First-principles data

Formula	Symmetry	Theory	net magnetic moment μ [Bohr magnetons per atom]	experiment
CaMg₃₀TiO₃₂	P4/mmm	r2SCAN+U	0.03	-
NbS2	P-6m2	r2SCAN+rVV10	0.00	-
La3Co2Sn7	Cmmm	r2SCAN meta-GGA	0.12	-
UMoO₄	Cmmm	r2SCAN+U	0.67	-
MgCr₃Pd₁₂	P4/mmm	r2SCAN meta-GGA	0.00	-
YCo₄Si	P6̄m2	r2SCAN meta-GGA	0.93	YCo4Si (alloy, P6/mmm): saturation moment per atom = 0.4491 μB (5 K, SQUID saturation magnetisation)
K₂BaIrO₅	Immm	r2SCAN meta-GGA	0.00	-
Cr(BF₄)₂	C2/c	r2SCAN+U	0.36	-
CoPt3Cu2	Cmmm	r2SCAN meta-GGA	0.00	-
Fr2PuSe3	C2/m	r2SCAN+rVV10	0.67	-
HfVO₄	P2/c	r2SCAN+U	0.00	-
Rb₄Np₃PuO₁₂	Fmmm	r2SCAN meta-GGA	0.00	-